Simulation summary

r²SCAN run on Rb₂GeF₄Br₂ (I4/mmm), +1.5% (100) biaxial strain finished: cell volume per atom = 26 Å3/atom
HSE06 run on Ti₂SiC (P4/mmm) finished: cell volume per atom = 13 Å3/atom
HSE06 run on In₄GaP₂Sb₃ (R3m) finished: cell volume per atom = 30 Å3/atom
r²SCAN run on Hf₄RhCu (P4/mmm) finished: cell volume per atom = 19 Å3/atom
r²SCAN run on BaMgO₂ (P4/nmm), pressurized to 16 GPa finished: cell volume per atom = 13 Å3/atom
GFN1-xTB (tight binding) run on Pb3CdSe2Te2 (R-3m) finished: cell volume per atom = 28 Å3/atom
r²SCAN run on CuAl₃ (Pm-3m) finished: cell volume per atom = 15 Å3/atom
PBEsol run on Ca₂MoO₅ (C2) finished: cell volume per atom = 15 Å3/atom
HISS run on Pd5Pb (C2/m) finished: cell volume per atom = 16 Å3/atom
optB86b-vdW run on Sc₂InYN₄ (R-3m) finished: cell volume per atom = 12 Å3/atom
LDA run on PbZn₃Se₂Te₂ (Amm2) finished: cell volume per atom = 27 Å3/atom
r²SCAN run on Ba₃Sc₂ZrO₉ (P-3m1), +3% (11-20) biaxial strain finished: cell volume per atom = 15 Å3/atom
HSE06 run on RbScO2 (P63/mmc), at 4.5 GPa finished: cell volume per atom = 14 Å3/atom; vs experiment: RbScO2 (P63/mmc) at ambient pressure: volume 14.63 Å³/atom (diffraction)
r²SCAN run on Cu₄TiTe₄ (I-42m) finished: cell volume per atom = 24 Å3/atom
SevenNet-l3i5+D3(BJ) (machine-learned potential) run on LaAuSO2 (P21) finished: cell volume per atom = 20 Å3/atom
LDA run on Cd₂STe (P-4m2), [100] axis strained uniaxially by +2.4% finished: cell volume per atom = 28 Å3/atom
HSE06 run on zinc molybdate (P2/c), [001] axis strained uniaxially by -1.5% finished: cell volume per atom = 11 Å3/atom; vs experiment: unstrained ZnMoO4 (P-1): volume 14.27 Å³/atom (diffraction)
HSE06 run on BiAlPAs (Cc) finished: cell volume per atom = 25 Å3/atom
MACE-MPA-0 (machine-learned potential) run on CdZn₄S₃Te₂ (R3m), pressurized to 4 GPa finished: cell volume per atom = 23 Å3/atom
GAM run on Ag₄TiTe₄ (I-42m), -4.5% (110) biaxial strain finished: cell volume per atom = 31 Å3/atom
r²SCAN run on Hf₃SiO₈ (P-43m) finished: cell volume per atom = 10 Å3/atom
r2SCAN+D3(BJ) run on zinc blende cuprous iodide, pressurized to 2 GPa finished: cell volume per atom = 26 Å3/atom; vs experiment: CuI (F-43m) at ambient pressure: volume 29.08 Å³/atom (diffraction)
BEEF-vdW run on MgCdS₂ (P3m1) finished: cell volume per atom = 25 Å3/atom
LDA run on Cu₂Ga₂Sn (P-3m1) finished: cell volume per atom = 17 Å3/atom